Computed values

TiV2Ru (F-43m), (110) surface, 6.4 Å film / GGA-PBEsol / DOS within ~0.2 eV of EF 1.428 states/eV per atom
Hf-Co-Ga compound HfCo4Ga3 (P4/mmm) / TM / DOS within ~0.4 eV of EF 0.640 states/eV per atom
B2 WMo (Pm-3m) / SG4 / DOS within ~0.4 eV of EF 0.534 states/eV per atom / polycrystalline shear modulus in the Voigt-Reuss-Hill approximation 144.9 GPa / VRH-averaged elastic modulus E 375.1 GPa / mixing energy relative to Mo and W in the Im-3m structure -10.67 meV/atom / Hill-averaged Poisson ratio 0.294 / longitudinal wave speed cL in a polycrystal 5.772 km s⁻¹
Si2SSe3 (Cm), Se-site Sb (site 3 of 3), 1 out of 18 / GW (G0W0 from r²SCAN) / theoretical largest Eg near the Fermi energy 2.065 eV / theoretical energy separation between the highest filled and lowest empty states 2.065 eV
barium aluminum gallium oxide BaAl2Ga2O7 (P63/m) / HSE06 / density ρ 5.021 g/cc / average nearest-neighbor distance 1.887 Å / lattice parameter along the a axis 5.014 Å / unit-cell edge length c 13.45 Å / mean Ga–neighbor distance (4 nearest neighbors) 1.978 Å / mean Al–neighbor distance (4 nearest neighbors) 1.772 Å
trigonal BaSi2 / r²SCAN / lattice parameter along the a axis 4.054 Å / unit-cell edge length c 5.382 Å / density ρ 4.195 g/cc / average nearest-neighbor distance 2.733 Å / mean Ba–neighbor distance (6 nearest neighbors) 3.307 Å; vs experiment: a = 4.065, c = 5.347 Å (polycrystal, powder XRD), density = 4.26 g/cm³ (high-pressure form, EuGe2 type)
CdAt2 (R-3m), sheet, 4 ML / r²SCAN+rVV10 / EA 4.03 eV
Ti-Co compound Ti3Co2 (P4/mmm), (110) surface, film 8.3 angstroms in thickness / r²SCAN (remark: doubtful: two programs disagree under PBEsol) / DOS within ~0.2 eV of EF 0.703 states/eV per atom / maximum spin magnetic moment on a single atom 1.342 μ_B
HfCoAl (P31m), Ga substituting for Co (9-fold site), 1 in 9 / r²SCAN / energy of substitution -0.36 eV
Ba-Ca-Mg compound Ba5CaMg4 (P4/mmm) / HSE06 / DOS within ~0.4 eV of EF 0.857 states/eV per atom
hafnium nickel phosphide HfNi11P (C2/m), neutral Ni vacancy (next to 1 Hf, 12 Ni and 1 P), cell size N_atoms = 26 / HSE06 / DOS within ~0.4 eV of EF 0.671 states/eV per atom
ThNAt (P4/nmm), neutral Th vacancy, 24-atom cell / DSH / theoretical largest Eg near the Fermi energy 1.681 eV / theoretical energy separation between the highest filled and lowest empty states 0.000 eV / M_tot per cell 4 μ_B / maximum spin magnetic moment on a single atom 0.524 μ_B
Nb, (001) film, thickness ~14 Å, Ti replacing the outermost Nb atoms / rMS-RPBEl / net magnetization 0.57 Bohr magnetons per atom
potassium sodium gallium hydride K2NaGaH6 (Fm-3m) / r²SCAN (remark: doubtful: the cell and its end members may not have kept one structure) / mixing energy relative to K3GaH6 and Na3GaH6 in the Fm-3m structure -74.63 meV/atom
Hf-Ti-Zn compound Hf3TiZn (Cmcm) / BEEF-vdW / theoretical energy gap 0.00 eV
arsenopyrite-type RhP2(100), film 15.8 angstroms in thickness / optB88-vdW (remark: doubtful: it includes the strain energy of another functional's geometry) / γ_surf 1.28 J/m²